{"formula": "MgS2O7", "sg": "Cc", "case": "no spin", "xc": "r2SCAN", "atomic volume [Å³ per atom]": 12.8}
{"formula": "Zn8Ga4TaSb3N16", "sg": "#1", "xc": "r2SCAN", "atomic volume [Å³ per atom]": 12.4}
{"formula": "Li6AcSb3", "sg": "R-3m", "xc": "r2SCAN+rVV10", "atomic volume [Å³ per atom]": 21.6}
{"formula": "Zn3Be13O16", "sg": "#217", "xc": "r2SCAN", "atomic volume [Å³ per atom]": 7.7}
{"formula": "Mn4AlSb4", "sg": "#87", "xc": "r2SCAN", "atomic volume [Å³ per atom]": 21.7}
{"formula": "Ta2ReCo", "sg": "#225", "xc": "r2SCAN", "atomic volume [Å³ per atom]": 15.5}
{"formula": "La2IrO6", "sg": "P212121", "xc": "r2SCAN", "atomic volume [Å³ per atom]": 14.8}
{"formula": "corundum-type Mg4Ta2O9", "sg": "P-3c1", "xc": "r2SCANh", "atomic volume [Å³ per atom]": 10.7, "measured": "volume 10.82 Å³/atom (diffraction)"}
{"formula": "BiIrO4", "sg": "#14", "xc": "r2SCAN", "atomic volume [Å³ per atom]": 12.6}
{"formula": "KPtGa4Ge2", "sg": "#25", "xc": "r2SCAN+rVV10", "atomic volume [Å³ per atom]": 19.6}
{"formula": "ZnNiP2S6", "sg": "#9", "xc": "r2SCAN+rVV10", "atomic volume [Å³ per atom]": 19.1}
{"formula": "LiBa4B3N6", "sg": "#229", "xc": "PBEsol", "atomic volume [Å³ per atom]": 16.8}
{"formula": "Co24Ni5", "sg": "#217", "xc": "r2SCAN", "atomic volume [Å³ per atom]": 10.9}
{"formula": "CaZn2N2", "sg": "#164", "xc": "HSE06", "atomic volume [Å³ per atom]": 12.3}
{"formula": "Mg7Hg7ZnTcSe8S8", "sg": "#6", "xc": "r2SCAN+rVV10", "atomic volume [Å³ per atom]": 25.3}
{"formula": "YInTe2", "sg": "R-3m", "xc": "r2SCAN", "atomic volume [Å³ per atom]": 34.1}